First-principles data

According to PET-MAD-S 1.6 (machine-learned potential), ZrHfO4 in P-4m2 (+2% biaxial strain in the (001) plane) (remark: without LO-TO splitting) has a highest phonon wavenumber at q = 0 (without LO–TO splitting) of 638 cm^-1.
At the PW91 level, hafnium zirconium rhenium silicide (HfZrRe<sub>2</sub>Si<sub>2</sub>) in Amm2 (remark: doubtful: it includes the strain energy of another functional's geometry) shows an E<sub>form</sub> of -0.8 eV/atom.
According to DFT-PBEsol, monoclinic BaBiO3 in C2/m has a near-Fermi-level density of states (DOS, window half-width ≈ 0.2 eV) of 0.033 states/eV per atom.
At the DFT (LDA) level, Br<sub>2</sub>Ge<sub>3</sub>I<sub>4</sub> in P-3m1 shows a hole conductivity effective mass (directional harmonic mean) of 1.173 m0, a shear modulus (VRH average) of 10.36 GPa, an E<sub>VRH</sub> of 26.62 GPa, an elastic constant C<sub>11</sub> of 46.44 GPa and an elastic constant C<sub>12</sub> of 14.74 GPa.
According to DFT (LDA), F<sub>2</sub>NbTe in P4/mmm ((001) biaxial strain, ε = +2.4%) has a near-Fermi-level density of states (DOS, window half-width ≈ 0.2 eV) of 0.566 states/eV per atom, a mean carrier speed at the Fermi energy of 4.647 10⁵ m/s, a strain energy per atom of 17.70 meV per atom and a ⟨σ<sub>∥</sub>⟩ (tension positive) of 5.454 GPa.
At the PET-OMat-S (machine-learned potential) level, CoAu3AgCd3 in P4mm shows a cell volume per atom of 18 A^3/atom.
According to PBE+D3, C<sub>2</sub>SiSn in P6<sub>3</sub>mc (P3m1 configuration, 50% heteroatomic pairs) (remark: doubtful: it includes the strain energy of another functional's geometry) has an E − E(P3m1 order, 25% unlike pairs) of -9.365 meV per atom.
At the DFT-PBE level, BaSrScNbO6 in P4/nmm (-3.6% uniaxial strain along [110]) shows a strain energy per atom of 17.02 meV per atom and a uniaxial stress (tension positive) of -11.14 GPa.
At the rSCAN level, hafnium zirconium tin selenide (HfZrSnSe<sub>6</sub>) in P3m1 (remark: doubtful: it includes the strain energy of another functional's geometry) shows an E<sub>form</sub> of -1.2 eV/atom.
According to SevenNet-0 (machine-learned potential), Cu<sub>2</sub>Na<sub>2</sub>O<sub>6</sub>Te in C2/m has a cell volume per atom of 13 A^3/atom. In experiments on it, the volume is 12.23 Å³/atom (200 K, diffraction).
At the DFT (LDA) level, a two-dimensional crystal of Pb<sub>2</sub>SSe (biaxial strain ε<sub>∥</sub> = +1%) shows a computed E<sub>g</sub> (direct) of 1.265 eV.
According to PET-MAD-S 1.6 (machine-learned potential), hcp Nb in P6<sub>3</sub>/mmc has a structural energy difference ΔE relative to the bcc phase of 308.7 meV per atom.
According to PBE+D3(BJ), S<sub>2</sub>Se in C2 ((010) biaxial strain, ε = +1%) (remark: without LO-TO splitting) has a highest phonon wavenumber at q = 0 (without LO–TO splitting) of 432 cm^-1.
At the DFT (LDA) level, B2 RuTa in Pm-3m shows a cell volume per atom of 15 A^3/atom. In the lab, it shows a volume of 16.19 Å³/atom (diffraction).
According to DFT-PBE, Zn<sub>5</sub>Sn<sub>7</sub> intermetallic in I4mm has a crystal density of 6.676 g cm⁻³, a ⟨d<sub>NN</sub>⟩ of 2.783 angstrom, an a of 9.347 angstrom, a c of 6.593 angstrom and a Zn-site bond distance averaged over the first neighbor shell of 2.977 angstrom.
At the DFT-PBEsol level, In2GaAlAs4 in Pmm2 (+2.4% biaxial strain in the (010) plane) shows a distance from Ga to its farthest first-shell neighbor of 2.525 angstrom and an ε<sub>zz</sub> (z normal to the (010) plane) of -1.435 %.
At the PET-OMat-S (machine-learned potential) level, Ti<sub>2</sub>Ag intermetallic in I4/mmm ((001) biaxial strain, ε = +1%) shows a cell volume per atom of 17 A^3/atom.
At the DFT (LDA) level, a two-dimensional crystal of zirconium tin sulfide (ZrSnS<sub>4</sub>) shows an ionisation energy of 6.6 eV.
At the GFN1-xTB (tight binding) level, MoSSe in P-6m2 (remark: doubtful: it relaxed to a cell whose proportions differ from the given one's by over 8%) shows a hole conductivity effective mass (directional harmonic mean) of 1.460 m0.
According to MACE-MPA-0 (machine-learned potential), RhCo intermetallic in Imma has an incompressibility of 222 GPa.
At the RPBE+U level, tin zinc oxide (SnZnO<sub>2</sub>) in P3m1 shows a computed band-gap energy of 0.6 eV.
At the LAK level, hexagonal GeSb2Te4 in R-3m shows a near-Fermi-level density of states (DOS, window half-width ≈ 0.2 eV) of 0.296 states/eV per atom.
According to DFT (r2SCAN), Hf2ZrO6 in P-3m1 (remark: doubtful: it includes the strain energy of another functional's geometry) has an E<sub>form</sub> of -3.8 eV/atom.
According to hybrid DFT (HSE06), SnGeO2 in Cmc21 has a computed E<sub>g</sub> (direct) of 2.922 eV.